| compound | space group | system | theory | volume per atom [Å³/atom] | experimental value |
|---|---|---|---|---|---|
| LaCN2Cl | P21/m | - | SevenNet-0 (machine-learned potential) | 16 | volume = 15.92 Å³/atom (diffraction) |
| MnP-type nickel monosilicide | Pnma | - | r2SCAN | 12 | volume = 12.15 Å³/atom (diffraction) |
| Pd3Pt3Cu4 | P2/c | 2 + 2 superlattice | HISS | 14 | - |
| Ag2B | P6_3/mmc | - | LDA | 13 | - |
| VWIr4 | P2/c | 2/2 SL | HSE06 | 14 | - |
| La2MgPb | Fm-3m | - | r2SCAN | 32 | - |
| YSiGe | P6/mmm | 4/4 SL | PBEsol | 20 | - |
| VPdPt4 | C2/m | - | HSE06 | 15 | - |
| Hg5ZnSe2Te4 | P3m1 | - | r2SCAN | 32 | - |
| ε-Ag3Sn | Pmmn | - | PET-OMat-S (machine-learned potential) | 19 | volume = 18.49 Å³/atom (diffraction) |
| Ta2Zr2In2AlGa | P4mm | 1 + 1 superlattice | r2SCAN | 19 | - |
| TaVIr2 | P4/mmm | 2/2 SL | PBEsol | 15 | - |
| NbTe2 (niobium ditelluride) | P-6m2 | - | r2SCAN+D3(BJ) | 27 | NbTe2 (C2/m): volume = 26.20 Å³/atom (diffraction) |
| LaTeO | Cmce | - | r2SCAN | 24 | - |
| Ti2Pd2SiGe | P2_1/m | 2/2 SL | r2SCAN | 15 | - |
| BiNbO4 (bismuth niobate) | Cmc2_1 | - | HSE06 | 14 | BiNbO4 (P-1): volume = 13.55 Å³/atom (diffraction) |
| Cs3RbK2Bi2 | P3m1 | - | PBEsol | 50 | - |
| Rb2ZrI3Br3 | R-3m | 2/2 SL | r2SCAN | 40 | - |
| La2Ir2AlGa2 | Cm | - | r2SCAN | 21 | - |
| NbAsP | Cm | - | LDA | 16 | - |
| In2SeS | P4/nmm | 4/4 SL | MACE-MPA-0 (machine-learned potential) | 25 | - |
| KNbO3 (potassium niobate) | Amm2 | - | HSE06 | 13 | volume = 12.94 Å³/atom (diffraction) |
| Ru2CuAl2 | I4mm | - | PET-OMat-S (machine-learned potential) | 13 | - |
| Ti2GaN MAX phase | - | - | PBEsol | 13 | - |